| Compound | Symmetry | Case | expt. | Functional | Volume [Å³/atom] |
|---|---|---|---|---|---|
| Zn4Cd2Sc8MgLi | P2/m, No. 10 | - | - | DFT-PBEsol | 19.6 |
| Rh4MnTi5 | P4/mmm, No. 123 | - | - | PET-OMat-S (machine-learned potential) | 14.6 |
| Pt3Al | Cmmm | - | - | DFT (r2SCAN) | 14.9 |
| HfGeO4 (hafnium germanate) | P-4m2, No. 115 | - | HfGeO4 (I41/a): volume 10.34 Å³/atom (diffraction) | DFT (r2SCAN) | 10.5 |
| Rh4La3Ge4 | Immm, No. 71 | -1.5% biaxial strain in the (001) plane | - | DFT-PBEsol | 19.6 |
| Ga3BP4 | I-42m, No. 121 | at 6 GPa | - | MACE-MPA-0 (machine-learned potential) | 17.1 |
| CuBr3 | R-3m | - | - | DFT-PBEsol | 25.3 |
| Cd3SbBr3 | Pm-3m, No. 221 | -3.6% biaxial strain in the (111) plane | - | DFT (r2SCAN) | 27.5 |
| Pt2Sn2TiSe10 | P3m1, No. 156 | -1.2% uniaxial strain along [1-100] | - | vdW-DF2 | 26.6 |
| C22H10Cl4N2 | P-1 | at 1.5 GPa | C22H10Cl4N2 (P-1) at ambient pressure: volume 12.57 Å³/atom (174 K, diffraction) | r²SCAN+rVV10 | 10.9 |
| ordered Cd0.2Mg0.2Zn0.6O | P1, No. 1 | - | - | PET-OMAD-S (machine-learned potential) | 12.6 |
| CdPb4S3Se2 | R3m, No. 160 | +1.5% biaxial strain in the (11-20) plane | - | SevenNet-l3i5 (machine-learned potential) | 27.2 |
| C4H8N2O4 | C2/m, No. 12 | at 2 GPa | C4H8N2O4 (C2/m) at ambient pressure: volume 9.35 Å³/atom (diffraction) | r²SCAN+D3(BJ) | 8.4 |
| vacancy-ordered double perovskite Rb2SeBr6 | Fm-3m, No. 225 | at 8 GPa | - | hybrid DFT (HSE06) | 25.9 |
| KMn2F7 | Cmmm | - | - | PET-OMat-S (machine-learned potential) | 14.6 |
| B2CS | I-42d | - | - | DFT-PBEsol | 8.7 |
| D03 SnNi3 | - | - | volume 13.37 Å³/atom (diffraction) | DFT (LDA) | 12.1 |
| Mo9Ta3W4 | Pm-3m, No. 221 | - | - | PET-OMAD-S (machine-learned potential) | 15.8 |
| ordered Cd0.2Zn0.8Se0.4Te0.6 | C2/m, No. 12 | at 1.5 GPa | - | DFT-PBEsol | 21.5 |
| In3AlN3As | Pm, No. 6 | - | - | r²SCAN+rVV10 | 16.5 |
| LaTeO | Cmce, No. 64 | - | - | DFT (r2SCAN) | 23.7 |
| ordered Mg0.5Zn0.5Pd | P4/mmm, No. 123 | P4/mmm order with 33% unlike pairs | - | r²SCAN+SOC | 14.7 |
| Sc2CrNi9 | P4/mmm | +1% uniaxial strain along [001] | - | BEEF-vdW | 12.4 |
| Ni3Co6NbTi2 | R3m, No. 160 | +1% biaxial strain in the (11-20) plane | - | DFT-PBEsol | 11.4 |